Calculated properties

When lithium niobate-type magnesium titanium trioxide is calculated with rigid-ion Morse (force field), the volume is 10.3 Å³/atom. Experimentally, MgTiO3 (R-3) has a volume of 10.25 Å³/atom (diffraction).

We ran PET-OMat-S+D3(BJ) (machine-learned potential) on silicon(IV) sulfide (space group P42/nmc, #137) and found that its volume is 20.4 Å³/atom. Experiment gives SiS2 (I-42d) a volume of 21.34 Å³/atom (diffraction).

We ran HSE06 on Y3Sc2In2N7 (space group I4/mmm) and found that its volume is 13.1 Å³/atom.

When C15 RbBi2 is calculated with r2SCAN, the volume is 37.4 Å³/atom.

When NiAu3 (space group I4/mmm) is calculated with MACE-MPA-0 (machine-learned potential), the volume is 16.3 Å³/atom.

When NiCu2Sn2 (space group P-6m2) is calculated with PBEsol, the volume is 16.0 Å³/atom.

When LiIn2AlCl6 (space group Fm-3m, #225) is calculated with HSE06, the volume is 23.8 Å³/atom.

When In2Sc2Ni (space group Fmmm) is calculated with MACE-MPA-0 (machine-learned potential) (remark: doubtful: it relaxed to a cell whose proportions differ from the given one's by over 8%), the volume is 20.5 Å³/atom.

When Ag2ZnSiSSe3 (space group Cm, #8) (-0.8% biaxial strain in the (100) plane) is calculated with r2SCAN+D3(BJ), the volume is 22.6 Å³/atom.

We ran PET-OMat-S (machine-learned potential) on ScInAl2N4 (space group C2/m, #12) (-0.8% biaxial strain in the (100) plane) and found that its volume is 10.2 Å³/atom.

When KCd2InSe2S2 (space group Fmm2) is calculated with LDA, the volume is 26.9 Å³/atom.

When BaMgBiF (space group P4/nmm, #129) (+1% biaxial strain in the (001) plane) is calculated with PET-MAD-S 1.6 (machine-learned potential), the volume is 27.2 Å³/atom.

We ran r2SCAN+D3(BJ)-ATM on HgZnCdSe3 (space group Cc) (+1% uniaxial strain along [010]) and found that its volume is 26.6 Å³/atom.

We ran PBEsol on KNaTeBr4Cl2 (space group C2, #5) and found that its volume is 34.3 Å³/atom.

We ran BEEF-vdW on AgCuGa2SeSTe2 (space group P1, #1) and found that its volume is 26.7 Å³/atom.

When barium disulfide (space group Immm, #71) is calculated with SevenNet-l3i5 (machine-learned potential), the volume is 30.9 Å³/atom. As measured, BaS2 (C2/c) has a volume of 29.04 Å³/atom (diffraction).